CsRbZn2P2 in P-3m1, (11-20) surface, 4.1 Å film
functional: r2SCAN+D3(BJ)-ATM
ionization potential: 2.98 eV

Mg2PbS3, (11-20) thin film, thickness: approx. 8 Å, indexing: ordered cell
functional: MS-PBEl
ionization potential: 4.76 eV

orthorhombic LuCuO3 in Pnma, (100) surface plane, 6.1 Å thick film
functional: r2SCAN+D3(BJ)-ATM
ionization potential: 6.31 eV

orthorhombic InGa2As2Sb in Imm2, (100) surface plane, 6.3 Å thick film
functional: LDA
ionization potential: 4.91 eV

rhombohedral diyttrium triselenide (Y2Se3) in R-3c, (10-11) surface plane, 8.8 Å thick film
functional: HSE06
ionization potential: 7.01 eV

Sc4N2Se3 in C2/m, (010) surface, 3.7 Å film
functional: HSEsol
ionization potential: 6.74 eV

tetragonal ordered Mg0.75Zn0.25O in P4/nmm, (100) surface plane, 4.5 Å thick film
functional: r2SCAN
ionization potential: 4.13 eV

zinc-blende AlAs in F-43m, (110) surface, 4.0 Å film
functional: PBEsol+D3(BJ)
ionization potential: 5.70 eV
observed: AlAs (F-43m): ionisation energy = 6 eV

orthorhombic dicalcium plumbide (Ca2Pb) in Pnma, (100) surface plane, 18.4 Å thick film
functional: HSE06
ionization potential: 2.67 eV

orthorhombic diantimony tritelluride (Sb2Te3) in Fdd2, (110) surface plane, 9.5 Å thick film
functional: HSE06
ionization potential: 4.75 eV

trigonal BaAlSnH in P3m1, (11-20) surface plane, 6.9 Å thick film
functional: HSE06
ionization potential: 4.04 eV

tetragonal Rb2HgO2 in I4/mmm, (110) surface plane, 8.7 Å thick film
functional: HSE06
ionization potential: 4.70 eV

rhombohedral strontium tin oxide (SrSnO3) in R-3c, (11-20) surface plane, 8.6 Å thick film
functional: PBEsol
ionization potential: 6.16 eV
observed: SrSnO3 (Pnma): ionisation energy = 7.923 eV (film, 11 nm, in situ UPS)

Tl2HgBr4 in C2/m, (001) surface, 7.7 Å film
functional: r2SCAN
ionization potential: 6.00 eV

In3Al2P4Sb in R3m, (11-20) surface, 4.1 Å film
functional: r2SCAN
ionization potential: 5.70 eV

monoclinic ordered Si0.5Ge0.5 in C2, (100) surface plane, hydrogen-terminated film, 7.9 Å thick
functional: TPSS
ionization potential: 5.07 eV

monoclinic Rb5H3Cl2 in C2/m, (100) surface plane, 6.2 Å thick film
functional: GAM
ionization potential: 3.46 eV

CuCoS2 in R-3m, (11-20) surface, 8.3 Å film
functional: HSE06
ionization potential: 6.18 eV

monoclinic TiS2I2 in C2/m, 2D sheet, layer count 2
functional: r2SCAN+D3(BJ)
ionization potential: 6.06 eV

orthorhombic ordered In0.6Al0.4Sb in Imm2, (100) surface plane, 6.8 Å thick film
functional: HSE06
ionization potential: 5.10 eV

orthorhombic ordered PbSe0.75Te0.25 in Imm2, (100) surface plane, 12.4 Å thick film
functional: r2SCAN
ionization potential: 4.53 eV

tetragonal ordered CdSn0.5Ge0.5As2 in I-42m, (100) surface plane, 14.7 Å thick film
functional: HSE06
ionization potential: 5.19 eV

Rh2O3(II)-type gallium sesquioxide, (100) surface plane, 3.7 Å thick film
functional: r2SCAN+D3(BJ)
ionization potential: 6.84 eV

monoclinic NbVO5 in P2_1/m, (010) surface plane, 7.4 Å thick film
functional: r2SCAN+D3(BJ)
ionization potential: 7.13 eV